We ran LDA (VWN) on MnSnNi6 in P4/mmm (1 + 1 superlattice) and found that its calculated band gap is 0.00 eV.
We ran r²SCAN on C11b Cr2Al in No. 139 and found that its calculated band gap is 0.00 eV.
We ran PBEsol+SOC on Ru2Co2Cu2AlGa in No. 99 (1 + 1 superlattice) and found that its calculated band gap is 0.00 eV.
We ran HSE on Ag2ZnCdInGa in Pm (1 + 1 superlattice) and found that its calculated band gap is 0.00 eV.
When Ta2Nb2FePt in No. 65 (2 + 2 superlattice) is calculated with TASK, the calculated band gap is 0.00 eV.
We ran LDA on a 2D sheet of Ni2SnTe2 and found that its calculated band gap is 0.00 eV.
When rock salt CdS in No. 225 is calculated with N12-SX, the calculated band gap is 1.10 eV. Measurements on CdS (phase not stated) find a band gap of 2.4 eV (bulk macrocrystals).
When MgSnN2 in No. 8 is calculated with AK13, the calculated band gap is 1.40 eV. When MgSnN2 (alloy, Fm-3m) is measured, the band gap is 2.3 eV.
When YLuBi2O8 in C2 (1 + 1 superlattice) is calculated with HLE17, the calculated band gap is 1.22 eV.
We ran GGA-PBEsol on ScRh2NiC in No. 123 and found that its calculated band gap is 0.00 eV.
We ran HSEsol+SOC on Nb2Se3 in No. 11 and found that its calculated band gap is 0.00 eV. In experiments on it, the band gap is 0 eV (a metal, no gap).
When CsKCAs2 in No. 12 (2 + 2 superlattice) is calculated with DD-r²SCANH, the calculated band gap is 2.75 eV.
We ran GGA-PBEsol on Nb5V5Pd2 in No. 51 (2 + 2 superlattice) and found that its calculated band gap is 0.00 eV.
We ran GGA-PBEsol on V2IrRh in No. 65 (1 + 1 superlattice) and found that its calculated band gap is 0.00 eV.
When Cd2In2BiSbSe2 in Pm (1 + 1 superlattice) is calculated with HSE12s, the calculated band gap is 0.00 eV.
When Co4Ag2AlSn in No. 123 (2 + 2 superlattice) is calculated with r²SCAN (remark: doubtful: it relaxed to a cell whose proportions differ from the given one's by over 8%), the calculated band gap is 0.00 eV.
We ran GGA-PBEsol on CsGdSeS in No. 13 (2 + 2 superlattice) and found that its calculated band gap is 1.53 eV.
When Al2SbAs in P-6m2 (3 + 3 superlattice) is calculated with r²SCAN, the calculated band gap is 0.00 eV.
When AuIn2Sn2Sb in No. 13 (2 + 2 superlattice) is calculated with HSE, the calculated band gap is 0.00 eV.
We ran mBEEF on TaMoRu2Si2 in No. 25 (2 + 2 superlattice) and found that its calculated band gap is 0.00 eV.
When MnCu4ZnInGa in No. 123 (1 + 1 superlattice) is calculated with GGA-PBEsol, the calculated band gap is 0.00 eV.
We ran PBEsol+DMFT on TiNb2Cd in No. 131 and found that its calculated band gap is 0.00 eV.
When AgAuAl2S4 in No. 156 (1 + 1 superlattice) is calculated with TPSS, the calculated band gap is 1.58 eV.
When CsRbCaMgSb2 in Pmm2 (1 + 1 superlattice) is calculated with DD-r²SCANH, the calculated band gap is 2.15 eV.
When Mn2CoNiSi2 in Pmc21 (1 + 1 superlattice) is calculated with HSE, the calculated band gap is 0.00 eV.
We ran RS-DDH+SOC on HfZrO4 in No. 4 (4 + 4 superlattice) and found that its calculated band gap is 5.63 eV.
When Ti2Ni3 in No. 139 is calculated with HSEsol, the calculated band gap is 0.00 eV.
We ran LDA on a sheet of WSTe (two layers, parallel, S over W) (remark: doubtful: the gap is so narrow that the bands may be crossed or inverted) and found that its calculated band gap is 0.10 eV.
When AuCu2S2 in No. 139 is calculated with MS0, the calculated band gap is 0.00 eV.
When TaNbGa in No. 107 is calculated with r²SCAN+rVV10, the calculated band gap is 0.00 eV.
We ran GGA-PBEsol on InAlNAs in No. 156 and found that its calculated band gap is 0.00 eV.
We ran TPSS on NbMoN2 in P63/mmc and found that its calculated band gap is 0.00 eV.